Q: What does vdW-DF-C09 give for ordered Cd₀.₂₅Hg₀.₇₅S₀.₅Te₀.₅ (space group R3m)?
A: The computed band gap is 0.00 eV.

Q: What does HSE06 hybrid DFT give for CoNi₃Si₄Ta₄ (space group Pmm2)?
A: The computed band gap is 0.00 eV.

Q: What does HSE06 hybrid DFT give for Co₅Ge₆Pd₃Sn₂Sr₄ (space group Fmm2)?
A: The computed band gap is 0.00 eV.

Q: What does GGA-PBEsol give for Mo₄Nb₂W (space group Fmm2)?
A: The computed band gap is 0.00 eV.

Q: What does DD-r²SCANH give for CdS₄Te₂Zn₅ (space group R3)?
A: The computed band gap is 2.46 eV.

Q: What does HSE06 hybrid DFT give for AlBNP (space group C2/m)?
A: The computed band gap is 2.12 eV.

Task: estimate the rMS-RPBEl result for C₃Ge₅Si₄ (space group Pm) (+1.8% shear, axes [001] and [010]).
Answer: computed band gap 0.00 eV

Task: estimate the GGA-PBEsol result for Cs2KRbS6 (space group Cm).
Answer: computed band gap 1.38 eV

Task: estimate the HSE06 hybrid DFT result for Sc2GaAlN4 (space group I-4) (+3% uniaxial strain along [110]).
Answer: computed band gap 3.98 eV

Task: estimate the HSE06 hybrid DFT result for Hf₄NbSe₅Te₅ (space group P3m1).
Answer: computed band gap 0.00 eV

Q: What does evGW0@r²SCAN give for chalcopyrite As₂SiZn ((110) plane strained biaxially by -3.6%, remaining dimensions unchanged)?
A: The computed band gap is 1.39 eV.
Experiment gives unstrained As2SiZn (I-42d) a band gap of 1.7 eV.

Task: estimate the HSE06 hybrid DFT result for B₂O₇Pb₂Si (space group P4̄2₁m).
Answer: computed band gap 4.15 eV

Q: What does HSE12 give for AuY₂Zn₃ (space group P4mm)?
A: The computed band gap is 0.00 eV.

Task: estimate the HSE06 hybrid DFT result for MgCN2 (space group C2/m).
Answer: computed band gap 4.98 eV

Task: estimate the r²SCANh result for Cd₅MgSTe₅ (space group Cm) (in the Ca₅MgTe₅S lattice).
Answer: computed band gap 1.14 eV

Q: What does QSGW give for rock-salt CaO (space group Fm3̄m)?
A: The computed band gap is 7.54 eV.
In the lab, it shows a band gap of 7.09 eV (rock-salt).

Task: estimate the HSE06 hybrid DFT result for Au₂HfS₂Se (space group C2/m).
Answer: computed band gap 0.98 eV

Task: estimate the DSH result for CFN (space group I4mm).
Answer: computed band gap 11.11 eV

Q: What does HSE03 give for ordered Ga₀.₅Al₀.₅As (space group P4̄m2) (+3.6% shear, axes [100] and [001])?
A: The computed band gap is 1.66 eV.

Q: What does revM11 give for C₄H₆N₂S₂Sn (space group Pmmn) (P = 2 GPa)?
A: The computed band gap is 10.29 eV.

Task: estimate the r2SCAN meta-GGA result for Cu2GeS3 (space group Cm) (Imm2 order).
Answer: computed band gap 0.00 eV
Experimentally, Cu2GeS3 (Cc) has a band gap of 1.59 eV (exciton photoluminescence).

Q: What does rev-vdW-DF2 give for MgPbSe₂ (space group Pmmn)?
A: The computed band gap is 0.86 eV.

Task: estimate the GGA-PBEsol result for Au₃BiInNi (space group P3m1) (remark: doubtful: it relaxed to a cell whose proportions differ from the given one's by over 8%).
Answer: computed band gap 0.00 eV

Q: What does HSE06 hybrid DFT give for Mg3Cd2ZnS6 (space group P-4m2)?
A: The computed band gap is 3.32 eV.